[GGA-PBE] trigonal ordered Ga0.5Al0.5As in P3m1: V/N = 23.7 Å³/atom
[MACE-MPA-0 (machine-learned potential)] hexagonal AuNiSn2 in P-6m2: V/N = 20.5 Å³/atom
[DFT-LDA] rhombohedral BiSb in R3m, under uniaxial strain of +4.5% in the [0001] direction: V/N = 32.0 Å³/atom
[rev-vdW-DF2] trigonal Ta4WN4Cl4 in P3m1, 4 GPa: V/N = 16.0 Å³/atom
[PET-OMat-S (machine-learned potential)] FeTi2S2Se2 in C2/m, at 20 GPa: V/N = 14.2 Å³/atom
[vdW-DF-cx] monoclinic SnCl4 in P2/c: V/N = 25.7 Å³/atom
[MACE-MPA-0 (machine-learned potential)] hexagonal Sn6SiO8 in P63mc: V/N = 19.2 Å³/atom [measured: volume = 18.77 Å³/atom (diffraction)]
[DFT-LDA] trigonal PbSi5 in P3m1: V/N = 21.9 Å³/atom
[MACE-MPA-0 (machine-learned potential)] hexagonal Li8SiO6 in P63cm: V/N = 9.4 Å³/atom [measured: volume = 9.03 Å³/atom (diffraction)]
[MACE-MPA-0 (machine-learned potential)] monoclinic CdGaS2Cl in P2/m: V/N = 24.3 Å³/atom
[GGA-PBEsol] Ba10InAl10Pb in Pmm2: V/N = 31.3 Å³/atom
[rev-vdW-DF2] Sb4SeTe5 in Cm, at 3 GPa: V/N = 29.1 Å³/atom
[MACE-MPA-0 (machine-learned potential)] tetragonal Sr2RuTiO6 in P4/mmm, (001)-plane biaxial strain: +1.6%: V/N = 12.7 Å³/atom
[GGA-PBE] cubic BiSn in Fm-3m: V/N = 32.3 Å³/atom
[GGA-PBE] cubic LiAg2Ge in Fm-3m: V/N = 16.6 Å³/atom [measured: volume = 15.82 Å³/atom (diffraction)]
[GGA-PBEsol] orthorhombic Ti3NbCo12 in Cmmm, 5 GPa: V/N = 10.9 Å³/atom